{"compound": "RbMgTlF4", "space_group": "I4mm", "method": "r2SCAN", "lattice parameter a [Å]": 4.031, "cell length c [Å]": 14.04, "theoretical density [g/cm^3]": 5.678, "⟨dNN⟩ [Å]": 2.238, "shortest center-to-vertex distance in the Tl coordination polyhedron [Å]": 2.851, "longest Tl bond length in the first coordination shell [Å]": 3.008}
{"compound": "Cs4TlCl5", "space_group": "#79", "method": "r2SCAN", "lattice parameter a [Å]": 10.86, "cell length c [Å]": 6.958, "theoretical density [g/cm^3]": 3.694, "⟨dNN⟩ [Å]": 3.288, "shortest center-to-vertex distance in the Tl coordination polyhedron [Å]": 2.983, "longest Tl bond length in the first coordination shell [Å]": 3.289}
{"compound": "ordered In0.25Ga0.5Al0.25As", "space_group": "#38", "system": "-3% axial strain in the [100] direction", "method": "HSE06", "lattice parameter a [Å]": 3.970, "lattice constant b [Å]": 8.191, "cell length c [Å]": 11.75, "theoretical density [g/cm^3]": 5.051, "⟨dNN⟩ [Å]": 2.469, "shortest center-to-vertex distance in the Ga coordination polyhedron [Å]": 2.442}
{"compound": "ordered MgBr0.5I1.5", "space_group": "#6", "method": "HSE06+D3", "lattice parameter a [Å]": 6.981, "lattice constant b [Å]": 4.083, "cell length c [Å]": 7.049, "theoretical density [g/cm^3]": 4.208, "⟨dNN⟩ [Å]": 2.806, "average distance from Br to its 3 nearest neighbors [Å]": 2.721}
{"compound": "LuFCl2", "space_group": "#15", "system": "at a pressure of 8 GPa", "method": "r2SCAN", "lattice parameter a [Å]": 8.563, "lattice constant b [Å]": 5.388, "cell length c [Å]": 6.584, "theoretical density [g/cm^3]": 6.226, "⟨dNN⟩ [Å]": 2.374, "shortest center-to-vertex distance in the Cl coordination polyhedron [Å]": 2.656}
{"compound": "CdZn3S4", "space_group": "P3m1", "method": "r2SCAN", "lattice parameter a [Å]": 3.880, "cell length c [Å]": 12.85, "theoretical density [g/cm^3]": 4.332, "⟨dNN⟩ [Å]": 2.354}
{"compound": "BaMg6Al2", "space_group": "#123", "method": "r2SCAN", "lattice parameter a [Å]": 4.803, "cell length c [Å]": 9.763, "theoretical density [g/cm^3]": 2.486, "⟨dNN⟩ [Å]": 2.964}
{"compound": "stannite Cu2HgSnSe4", "method": "r2SCAN", "lattice parameter a [Å]": 5.864, "cell length c [Å]": 11.48, "theoretical density [g/cm^3]": 6.411, "⟨dNN⟩ [Å]": 2.473, "shortest center-to-vertex distance in the Hg coordination polyhedron [Å]": 2.685, "longest Hg bond length in the first coordination shell [Å]": 2.685, "measured": "a = 5.829, c = 11.418 Å (tetragonal, XRD), density 6.514 g/cm³ (tetragonal, calculated from lattice parameters, X-ray)"}
{"compound": "Ti3WPd2", "space_group": "#65", "system": "at a pressure of 4.5 GPa", "method": "r2SCAN", "lattice parameter a [Å]": 4.388, "lattice constant b [Å]": 13.04, "cell length c [Å]": 3.193, "theoretical density [g/cm^3]": 9.819, "⟨dNN⟩ [Å]": 2.675, "shortest center-to-vertex distance in the Pd coordination polyhedron [Å]": 2.716}
{"compound": "Ag2ZnSiO4", "space_group": "Pc", "system": "-3% biaxial strain in the (001) plane", "method": "HSE06", "lattice parameter a [Å]": 5.302, "lattice constant b [Å]": 5.373, "cell length c [Å]": 8.949, "theoretical density [g/cm^3]": 6.011, "⟨dNN⟩ [Å]": 1.853, "shortest center-to-vertex distance in the O coordination polyhedron [Å]": 1.630, "measured": "Ag2ZnSiO4 (Pc): a = 5.42 Å (powder X-ray diffraction, on the paper's own axes)"}
{"compound": "KSbS2", "space_group": "C2/c", "system": "-1.5% uniaxial strain along [010]", "method": "r2SCAN", "lattice parameter a [Å]": 8.922, "lattice constant b [Å]": 9.063, "cell length c [Å]": 6.913, "theoretical density [g/cm^3]": 3.155, "⟨dNN⟩ [Å]": 2.633, "shortest center-to-vertex distance in the S coordination polyhedron [Å]": 2.439, "measured": "KSbS2 (C2/c): a = 8.75, b = 8.98, c = 6.84 Å (on the paper's own axes); unstrained KSbS2 (C2/c): density 3.19 g/cm³ (direct density measurement)"}
{"compound": "Cd2Zn2S3Te", "space_group": "Amm2", "system": "at 4 GPa", "method": "r2SCAN", "lattice parameter a [Å]": 3.977, "lattice constant b [Å]": 8.076, "cell length c [Å]": 11.52, "theoretical density [g/cm^3]": 5.199, "⟨dNN⟩ [Å]": 2.401, "⟨d⟩ from the Cd site to its 4 NNs [Å]": 2.561}
{"compound": "tetragonal barium peroxide", "space_group": "#139", "system": "-0.75% axial strain in the [001] direction", "method": "r2SCAN", "lattice parameter a [Å]": 3.815, "theoretical density [g/cm^3]": 5.676, "longest Ba bond length in the first coordination shell [Å]": 2.797, "mean ε_trans [%]": 0.128, "measured": "unstrained BaO2 (tetragonal CaC2 type, I4/mmm): a = 3.815, c = 6.851 Å (298 K); unstrained BaO2 (tetragonal, I4/mmm): density 5.43 g/cm³"}
{"compound": "CsGaTe2", "space_group": "#5", "method": "PBEsol", "lattice parameter a [Å]": 13.57, "lattice constant b [Å]": 7.949, "cell length c [Å]": 6.840, "theoretical density [g/cm^3]": 4.168, "⟨dNN⟩ [Å]": 2.906, "lattice angle β of the conventional cell [degrees]": 98.46}
{"compound": "ordered NdNiGe0.5Si0.5", "space_group": "#187", "method": "PBEsol", "lattice parameter a [Å]": 4.074, "cell length c [Å]": 7.814, "theoretical density [g/cm^3]": 7.492, "⟨dNN⟩ [Å]": 2.583}
{"compound": "Ge4RuP4", "space_group": "P1", "system": "+3% biaxial strain in the (001) plane", "method": "HSE06", "lattice parameter a [Å]": 5.218, "lattice constant b [Å]": 5.938, "cell length c [Å]": 6.272, "theoretical density [g/cm^3]": 5.071, "⟨dNN⟩ [Å]": 2.362, "shortest center-to-vertex distance in the P coordination polyhedron [Å]": 2.327}
{"compound": "chalcopyrite ZnGeAs2", "space_group": "I-42d", "system": "at 2 GPa", "method": "r2SCAN", "lattice parameter a [Å]": 5.623, "cell length c [Å]": 11.10, "theoretical density [g/cm^3]": 5.449, "⟨dNN⟩ [Å]": 2.423, "⟨d⟩ from the Ge site to its 4 NNs [Å]": 2.423, "measured": "ZnGeAs2 (I-42d) at ambient pressure: a = 5.67, c = 11.15 Å; ZnGeAs2 (chalcopyrite, I-42d) at ambient pressure: density 5.32 g/cm³"}
{"compound": "PdNiGe", "space_group": "#129", "method": "r2SCAN", "lattice parameter a [Å]": 3.610, "cell length c [Å]": 6.214, "theoretical density [g/cm^3]": 9.752, "⟨dNN⟩ [Å]": 2.391, "shortest center-to-vertex distance in the Pd coordination polyhedron [Å]": 2.459, "longest Pd bond length in the first coordination shell [Å]": 3.088, "measured": "a = 3.595, c = 6.272 Å (PbFCl type, X-ray diffraction), density 9.74 g/cm³ (PbFCl type, X-ray density, X-ray diffraction)"}
{"compound": "Ti3Mo2Pt", "space_group": "#123", "system": "at a pressure of 4 GPa", "method": "r2SCAN", "lattice parameter a [Å]": 3.154, "cell length c [Å]": 9.253, "theoretical density [g/cm^3]": 9.573, "⟨dNN⟩ [Å]": 2.698, "shortest center-to-vertex distance in the Ti coordination polyhedron [Å]": 2.685, "longest Ti bond length in the first coordination shell [Å]": 3.154}
{"compound": "Al3NAs2", "space_group": "#119", "method": "r2SCAN", "lattice parameter a [Å]": 3.726, "cell length c [Å]": 15.31, "theoretical density [g/cm^3]": 3.825, "⟨dNN⟩ [Å]": 2.213, "shortest center-to-vertex distance in the As coordination polyhedron [Å]": 2.388, "longest As bond length in the first coordination shell [Å]": 2.395}
{"compound": "In6As5N", "space_group": "#157", "method": "r2SCAN", "lattice parameter a [Å]": 7.229, "cell length c [Å]": 6.846, "theoretical density [g/cm^3]": 5.775, "⟨dNN⟩ [Å]": 2.442, "shortest center-to-vertex distance in the As coordination polyhedron [Å]": 2.600, "longest As bond length in the first coordination shell [Å]": 2.694}
{"compound": "RbTlIn2Cl4", "space_group": "#10", "system": "ε_biax = +2.4% in the (010) plane", "method": "r2SCAN", "lattice parameter a [Å]": 8.093, "lattice constant b [Å]": 4.450, "cell length c [Å]": 8.098, "theoretical density [g/cm^3]": 3.994, "⟨dNN⟩ [Å]": 3.216, "shortest center-to-vertex distance in the In coordination polyhedron [Å]": 3.196}
{"compound": "IrPd2Al4", "space_group": "#65", "method": "r2SCAN", "lattice parameter a [Å]": 5.994, "lattice constant b [Å]": 8.436, "cell length c [Å]": 4.213, "theoretical density [g/cm^3]": 7.998, "⟨dNN⟩ [Å]": 2.584}
{"compound": "ordered Ga0.6Al0.4P0.4Sb0.6", "space_group": "#160", "system": "ε_biax = +1% in the (0001) plane", "method": "HSE06", "lattice parameter a [Å]": 4.190, "cell length c [Å]": 50.81, "theoretical density [g/cm^3]": 4.451, "⟨dNN⟩ [Å]": 2.495, "shortest center-to-vertex distance in the P coordination polyhedron [Å]": 2.379, "longest P bond length in the first coordination shell [Å]": 2.507}